{"compound": "(101̄0) Bi₅GePt₃ surface", "space_group": "#157", "system": "11.4 Å thick", "method": "HSE06", "work function [eV]": 4.2}
{"compound": "(010) HfO₃Pb surface", "space_group": "#11", "system": "10.3 Å thick", "experiment": "bulk HfO3Pb (perovskite, Pbam): band gap 3.4 eV (optical measurement)", "method": "LDA", "theoretical smallest direct gap [eV]": 2.806}